Computed values

Compound; Symmetry; System; Functional; Volume [Å³/atom]; observed
Cd2HgO3; R-3m; -; r2SCAN+D3(BJ)-ATM; 15.0; -
Ba2Ag5BiS6; C2/m; -; PET-MAD-S 1.6+D3(BJ) (machine-learned potential); 23.2; -
Co4PdPt3; I4/mmm; -; GGA-PBEsol; 12.9; -
hcp barium; P6_3/mmc; -; vdW-DF-cx; 50.0; Ba (Im-3m): volume = 63.44 Å³/atom (300 K, diffraction)
AgCuGa2TeS3; Cm; -; GGA-PBEsol; 21.4; -
MoWSeS3; Cm; -; HSE06+D3(BJ); 17.3; -
K2PbSe2O8; R-3m; -2.4% equibiaxial strain in (11-20); PBEsol+D3; 14.6; -
Zn4Se3Te; Cm; -; HSE; 24.6; -
NaCl-type chromium monocarbide; -; +0.8% equibiaxial strain in (110); HSE; 8.8; -
Mg2CdZnO4; P-4m2; P = 6 GPa; r²SCAN; 12.3; -
Be3ZnSe3Te; Pm; -; HISS; 19.7; -
HfPtSe2Te2; Pm; -; optB88-vdW; 27.0; -
zinc oxide; R3m; -; optB86b-vdW; 12.1; ZnO (P63mc): volume = 11.80 Å³/atom (diffraction)
CaFe2I6; C2/m; -; r2SCAN+rVV10; 34.7; -
Zn4HgS5; R3m; -; GGA-PBEsol; 20.3; -
PdSn2; Pnnm; -; HSE; 22.4; PdSn2 (I41/acd): volume = 21.37 Å³/atom (diffraction)
BaMgCu2; R-3m; -; PET-OMat-S (machine-learned potential); 24.9; -
LuPd4In; F-43m; -; DFT-LDA; 16.7; -
CaInVF6; P312; uniaxial strain ∥ [0001]: -2.25%; r²SCAN; 17.5; -
GeSn4S5; R-3m; -; MACE-MPA-0 (machine-learned potential); 24.1; -
Na3H2At; I4/mmm; -2% biaxial strain in the (001) plane; GGA-PBEsol; 20.0; -
Ni4ZnSb; C2/m; -; SOGGA; 12.1; -
BaTiNb2O8; P-3m1; uniaxial strain ∥ [11-20]: -1.5%; PET-OMat-S+D3(BJ) (machine-learned potential); 17.2; -
KBaP; F-43m; -; MACE-MPA-0 (machine-learned potential); 36.6; -